Crystal; Space group; Case; Functional; Remark; Result; experiment
rhombohedral Sc2SiTe; R3m; -; hybrid DFT (HSE06); -; mean atomic volume 23.2 Å^3/atom; -
C54 TiGe2; Fddd; -1.5% uniaxial strain along [001], other dimensions held; SCAN; -; "average DOS within approximately ±0.2 eV of the Fermi level 0.323 states/eV per atom; strain energy 4.115 meV/atom; applied uniaxial stress (σ > 0 for tension) -5.119 GPa"; -
cubic RhMnTe; F-43m; -; hybrid DFT (HSE06); -; calculated electronic band gap 0.00 eV; -
rhombohedral ordered Cd0.25Hg0.75Te; R3m; under 1 GPa; DFT (r2SCAN); -; frequency of the lowest Γ-point optical mode (negative values denote imaginary frequencies) 16.73 cm⁻¹; -
NiAs-type SnIr; -; under 1.5 GPa; r²SCAN+SOC; -; mean atomic volume 19.3 Å^3/atom; SnIr (P63/mmc) at ambient pressure: volume 19.05 Å³/atom (diffraction)
orthorhombic Nb2CSi; Pmm2; -; hybrid DFT (HSE06); -; bulk modulus B_0 201 GPa; -
KLi2As; R-3m; -; PBEsol+D3; doubtful: it includes the strain energy of another functional's geometry; formation enthalpy -0.59 eV per atom; -
monoclinic SnCaC4N4S4; C2; at the lattice parameters of CaPbC4N4S4; hybrid DFT (HSE06); doubtful: two programs disagree under PBEsol; mean bond length between the Sn site and its 8 nearest neighbours 2.985 Å; -
monoclinic GaIn2Sc6S3; C2/m; -; DFT (r2SCAN); -; "density 4.529 g/cm^3; average distance from each atom to its closest neighbor 2.658 Å; cell parameter a 6.173 Å; b lattice parameter 10.70 Å; lattice constant c 7.669 Å; angle between the a and c axes of the conventional cell 105.6 °"; -
Na2ZnSiS4; I-4; -; DFT (r2SCAN); -; "frequency of the lowest Γ-point optical mode (negative values denote imaginary frequencies) 79.84 cm⁻¹; ⟨ε_∞⟩ 4.099; long-wavelength index of refraction (isotropic average) 2.025; optical anisotropy Δn (n_e − n_o) -0.005"; -
tetragonal CuAu3; I4/mmm; biaxially strained by +2.4% in the (100) plane; DFT (r2SCAN); -; "lattice constant c 8.260 Å; density 16.77 g/cm^3; average distance from each atom to its closest neighbor 2.778 Å; minimum first-shell distance around Au 2.770 Å; longest Au–neighbour distance in the first coordination sphere 2.954 Å; strain perpendicular to the (100) plane -4.359 %"; -
rhombohedral ordered Mg0.5Hg0.5O; R-3m; -; WC; without LO-TO splitting; highest-frequency Γ mode without LO–TO splitting 655 cm⁻¹; -